First-principles data

monoclinic Ga2S3 in Cc (at 4 GPa) was studied in HSE06, where its calculated band gap equals 3.14 eV. Experiment gives Ga2S3 (α, monoclinic, Cc) at ambient pressure an optical gap of 3.44 eV.
Within HISS, LaRhAs in I41md is found to have a calculated band gap of 0.00 eV.
Within HSEsol, Y3PdAl3Si2 in P-62m, No. 189 is found to have a calculated band gap of 0.00 eV.
Within r²SCAN0, half-Heusler YPtSb (-2.25% [111] uniaxial strain, lateral dimensions fixed) is found to have a calculated band gap of 1.50 eV. Measurements on unstrained YPtSb (F-43m) find a band gap of 0.16 eV (high-temperature resistivity).
Within HSE06, ordered BeHg0.5Zn0.5Se2 in Cm, No. 8 (+3.6% shear, axes [100] and [010]) is found to have a calculated band gap of 2.05 eV.
Within HSE06, Li2SnPbSe3 in Cm, No. 8 is found to have a calculated band gap of 0.92 eV.
Within HSE06, Zr2Pd2LiAg in Amm2, No. 38 is found to have a calculated band gap of 0.00 eV.
CuIn5 in P4/mmm, No. 123 was studied in LDA, where its calculated band gap equals 0.00 eV.